Computed values

When zirconium titanate in Cmmm (+0.8% biaxial strain parallel to (100)) is calculated with PBEsol, the strain energy is 2.128 meV atom⁻¹ and the mean in-plane stress σ_∥ (positive = tensile) is 4.023 GPa.
When TaVN₂ in P-6m2 is calculated with PBE, the E_f is -1.32 eV atom⁻¹.
When CaPbZr₂O₆ in P4/mmm is calculated with LDA, the average volume per atom is 13.7 Å³ per atom.
We ran PBE on rocksalt lanthanum antimonide and found that its lattice parameter a is 6.546 Å, its theoretical density is 6.172 g/cm3 and its avg. NN distance r_NN is 3.273 Å. When it is measured, a = 6.47 Å (rock-salt).
We ran r²SCAN+D3(BJ) on NbMo₂S₃Se₃ in P3m1 (+2.25% biaxial strain parallel to (0001)) and found that its electronic DOS in a window of about ±0.2 eV centered on the Fermi energy is 0.293 states/eV per atom, its strain energy is 14.18 meV atom⁻¹ and its mean in-plane stress σ_∥ (positive = tensile) is 5.237 GPa.
We ran HSE06@PBE on InGaN₂ in P3m1 (+2.4% biaxial strain parallel to (0001)) and found that its calculated minimum direct band gap is 1.227 eV. When In0.5Ga0.5N (alloy, wurtzite, P63mc) is measured, the band gap is 1.75 eV (film, 295 K, optical absorption).
When scandium phosphate in I-4 is calculated with LDA, the E_f is -3.09 eV atom⁻¹.
We ran r²SCAN on Zr₃SiO₈ in P-43m (+3.6% strain applied along the [110] axis) and found that its theoretical density is 5.526 g/cm3, its avg. NN distance r_NN is 1.902 Å, its shortest Zr–neighbor distance in the first coordination shell is 2.057 Å, its longest Zr–X distance (X = first-shell neighbor) is 2.105 Å and its mean transverse strain ε_trans is -1.093 %.
When MnGa2SiO6 in P-6m2 is calculated with PBE, the electronic DOS in a window of about ±0.2 eV centered on the Fermi energy is 0.134 states/eV per atom, the spin polarization P close to the Fermi level is 3.03 % and the maximum site-projected spin moment is 4.329 Bohr magnetons.
When rutile tin dioxide (under +3.6% shear between [100] and [001]) is calculated with PBEsol, the avg. NN distance r_NN is 2.059 Å, the shortest O–neighbor distance in the first coordination shell is 2.059 Å and the longest O–X distance (X = first-shell neighbor) is 2.087 Å.
We ran rev-vdW-DF2 on Ge2C3 in R3m and found that its electronic DOS in a window of about ±0.2 eV centered on the Fermi energy is 0.130 states/eV per atom.
When Ni3Cu3Sn2 in Pmm2 is calculated with optB88-vdW, the average volume per atom is 13.6 Å³ per atom.
When Hf₂Zr₃S₁₀ in I4/mmm is calculated with PBE (remark: doubtful: it includes the strain energy of another functional's geometry), the E_f is -1.27 eV atom⁻¹.
We ran PBE on SnGe in P63mc (at 4.5 GPa) and found that its average volume per atom is 27.6 Å³ per atom.
When Heusler LiAg2Sn in Fm-3m is calculated with PBEsol, the E_f is -0.26 eV atom⁻¹.
We ran MACE-MPA-0 (machine-learned potential) on BaReO₃ in Pm-3m (+1.5% biaxial strain parallel to (111)) and found that its strain energy is 4.152 meV atom⁻¹ and its mean in-plane stress σ_∥ (positive = tensile) is 3.301 GPa.